Calculated properties

We ran LDA on 3R-molybdenum(IV) sulfide in #160 (biaxially strained by +2.25% in the (0001) plane, cell otherwise fixed) (remark: without LO-TO splitting) and found that its top optical phonon is 459 cm⁻¹. When unstrained MoS2 (P63/mmc) is measured, the highest zone-centre phonon is 470 cm⁻¹ (300 K, infrared reflectivity).
When cubic gallium(III) antimonide is calculated with SevenNet-0 (machine-learned potential) (remark: without LO-TO splitting), the top optical phonon is 182 cm⁻¹. Experimentally, it has a highest zone-centre phonon of 225.6 cm⁻¹ (zinc blende, Raman scattering).
We ran revPBE+D3(BJ) on cubic lanthanum aluminum oxide in #221 (remark: without LO-TO splitting) and found that its top optical phonon is 684 cm⁻¹.
When greenockite (cadmium(II) sulfide) is calculated with MACE-MPA-0 (machine-learned potential) (remark: without LO-TO splitting), the top optical phonon is 274 cm⁻¹. Measurements on CdS (F-43m) find a highest zone-centre phonon of 246 cm⁻¹ (film, 4.1 nm, 100 K, in situ resonant Raman).
We ran r2SCAN+rVV10 on BiCu2Ni in #225 (remark: without LO-TO splitting) and found that its top optical phonon is 162 cm⁻¹.
We ran PBEsol on titanium monosilicide in #65 (biaxially strained by +2.25% in the (001) plane, cell otherwise fixed) (remark: without LO-TO splitting) and found that its top optical phonon is 342 cm⁻¹.
We ran SevenNet-0 (machine-learned potential) on a 2D sheet of PtSSe (+0.8% in-plane biaxial strain) (remark: without LO-TO splitting) and found that its top optical phonon is 264 cm⁻¹.
When rhombohedral BaTiO3 in R3m (+1% biaxial strain in the (0001) plane) is calculated with PBE (remark: without LO-TO splitting), the top optical phonon is 540 cm⁻¹. Experiment gives unstrained BaTiO3 (R3m) a highest zone-centre phonon of 522 cm⁻¹ (single crystal, Raman scattering).
When Y2ScInN4 in C2/m (+2% biaxial strain in the (100) plane, other dimensions held) is calculated with PBE (remark: without LO-TO splitting), the top optical phonon is 526 cm⁻¹.
When Ge2NiPd2Si in #115 is calculated with SevenNet-l3i5 (machine-learned potential) (remark: without LO-TO splitting), the top optical phonon is 327 cm⁻¹.
When a 2D sheet of germanium(II) selenide is calculated with PBEsol (remark: without LO-TO splitting), the top optical phonon is 238 cm⁻¹.
When Cd2S3Sn in #164 is calculated with PET-OMat-S (machine-learned potential) (remark: without LO-TO splitting), the top optical phonon is 236 cm⁻¹.
We ran PBEsol on Ag2CuAl in P4/mmm (at 4 GPa) (remark: without LO-TO splitting) and found that its top optical phonon is 275 cm⁻¹.
When NiPt2Si6 in #164 is calculated with PET-OMat-S (machine-learned potential) (remark: without LO-TO splitting), the top optical phonon is 343 cm⁻¹.
When SrMnO3 in P63/mmc (on the lattice of BaMnO3) is calculated with PBE (remark: without LO-TO splitting), the top optical phonon is 628 cm⁻¹. Experimentally, unstrained SrMnO3 (Pm-3m) has a highest zone-centre phonon of 508 cm⁻¹ (polycrystal, 95.8% dense, 80 K, Raman).
We ran PBEsol on aluminium sulphide in #146 (remark: without LO-TO splitting) and found that its top optical phonon is 547 cm⁻¹.